## (10-11)-oriented PrAl₂Si₂ surface (P-3m1)
DFT (r2SCAN) results
surface energy: 0.81 J/m2

## Rh2Sn3S3 (R-3)
hybrid DFT (HSE06) results
calculated least direct gap: 1.10 eV

## rubidium chromate (Pnma)
DFT (r2SCAN) results
shear modulus: 14 GPa
Young's modulus: 36 GPa

## BeGeN₂ (Pna2₁)
strained cells' stresses (r2SCAN) results
longitudinal modulus, as AMSET was given it: 418 GPa

## CaCu₂Ga₂ (P4/nmm)
DFT (r2SCAN) results
bulk modulus: 80 GPa

## ZnMnTe₂ (P-4m2)
r2SCAN+rVV10 results
remark: without scattering by spins
lattice thermal conductivity along a at 300 K by the Boltzmann equation in r2SCAN: 10.30 W/(m K)
lattice thermal conductivity along b at 300 K by the Boltzmann equation in r2SCAN: 10.30 W/(m K)
lattice thermal conductivity along c at 300 K by the Boltzmann equation in r2SCAN: 9.27 W/(m K)
mean lattice thermal conductivity with one isotope of each element at 300 K by the Boltzmann equation in r2SCAN: 10.19 W/(m K)
lattice thermal conductivity in its best direction at 300 K by the Boltzmann equation in r2SCAN: 10.30 W/(m K)

## Heusler Co2MnSi (Fm-3m)
DFT (r2SCAN) results
density: 7.67 g/cm³
energy above competing phases: -67 meV/atom
cohesive energy: 4.81 eV/atom
states at Fermi level: 0.28 per eV per atom

## Bi₄MgTe₇ (P-3m1)
r2SCAN's bands fitted to HSE06's (with spin-orbit coupling) results
band gap of the bands used, in HSE06 with spin-orbit coupling: 0.16 eV

## monoclinic zinc diarsenide
r2SCAN+rVV10 results
volume: 22.9 Å³/atom
experiment: volume = 23.29 Å³/atom (diffraction)

## Cu2CdSiTeSe3 (Cm)
DFT (r2SCAN) results
density: 5.53 g/cm³
energy above competing phases: 21 meV/atom
cohesive energy: 3.32 eV/atom

## BaSb₂ (P2₁/m)
DFT (r2SCAN) results
highest vibration at Γ, without the longitudinal shift: 166 cm⁻¹
lowest optical vibration: 42 cm⁻¹
frequency of Ba in step with its own copies: 80.8 cm⁻¹

## CaCu₃Mn₂Ru₂O₁₂ (Pn-3), wavelength: 633, thickness: 10
r2SCAN, from the optical spectrum results
plasma energy of the free electrons: 1.68 eV